Formula  Space group  measured  Method  Remark  E_f [eV atom⁻¹]
CeRhAs  Pnma, #62  -  RPBE  -  -1.11
δ-Y2S3  -  formation enthalpy = -2.446 eV/atom (298 K)  r²SCAN+rVV10  -  -2.42
HfAg  P4/nmm, #129  -  PET-OMat (a learned potential that was trained on PBE), at its own relaxed structure and not DFT's  -  -0.14
olivine-type LiMgPO4  -  -  r2SCAN  -  -2.77
cubic Laves phase YbAl2  -  -  RPBE  -  -0.39
monoclinic Ba2TiO4  -  formation enthalpy = -2243 kJ/mol  B3LYP  -  -3.32
alpha-Cs3Sb2Cl9  P321, #150  -  RPBE  -  -1.43
CsSbSe2  P21/c  -  PBE+D3  -  -0.71
CsSnI3  Pnma, #62  -  MS2  it relaxed far from the starting structure  -1.00
TlSe-type TlS  -  formation enthalpy = -52.72 kJ/mol (298 K)  revTPSS  -  -0.22
AlB2-type ZrB2  P6/mmm, #191  formation enthalpy = -323 kJ/mol (298 K, oxygen bomb calorimetry)  r²SCAN+D4  -  -1.10
clausthalite (PbSe)  -  formation enthalpy = -102.9 kJ/mol (298 K)  BLYP  -  -0.61
LuAg2  I4/mmm, #139  -  BEEF-vdW, with its ensemble's spread  -  -0.28
MgNi3C  Pm-3m  -  vdW-DF3-opt2  -  -0.15
B2 ScRu  Pm-3m  formation enthalpy = -89 kJ/mol, or -0.4612 eV/atom (powder, direct synthesis calorimetry)  vdW-DF3-opt2  -  -0.55
LaPdBi  F-43m  -  r²SCAN, corrected for spin-orbit coupling  -  -1.07
RbInS2  C2/c, #15  -  RPBE  -  -0.93
ZnSb2O6  P42/mnm, #136  -  r²SCANh  -  -1.61
ZrSe3  P21/m, #11  -  optB88-vdW  -  -1.10
MoF5  C2/m, #12  formation enthalpy = -1387 kJ/mol (alkaline hydrolysis calorimetry)  r²SCAN+D4  -  -2.69
SrMgSnSe4  Fdd2  -  MS2  -  -1.18
B2 TlCl  -  formation enthalpy = -49.37 kcal/mol, or -1.07 eV/atom (298 K)  MACE-MPA-0 (a learned potential that was trained on PBE), at its own relaxed structure and not DFT's  -  -0.97
beta-UO3  -  formation enthalpy = -292.6 kcal/mol (β, 298 K, solution calorimetry)  BLYP  it relaxed far from the starting structure  -3.16
Li3Al2  R-3m  -  vdW-DF3-opt2  -  -0.21
OsAl2  I4/mmm, #139  -  B3LYP  -  -0.79
Hf3Ge2  P4/mbm, #127  -  PET-OMat (a learned potential that was trained on PBE), at its own relaxed structure and not DFT's  -  -0.69
HfAu2  I4/mmm, #139  -  vdW-DF2  -  -0.49
K2FeGe3Se8  P21, #4  -  PBEsol  -  -0.49
Cr5Ge3  I4/mcm, #140  -  r²SCAN0  -  -0.07
galenobismutite (PbBi2S4)  -  -  HSEsol  -  -0.43
Cd3As2  I41/acd, #142  formation enthalpy = -42 kJ/mol (solution calorimetry in KBr-bromine)  r2SCAN  -  -0.18
IrS2  Pnma  formation enthalpy = -138 kJ/mol  PBEsol  -  -0.51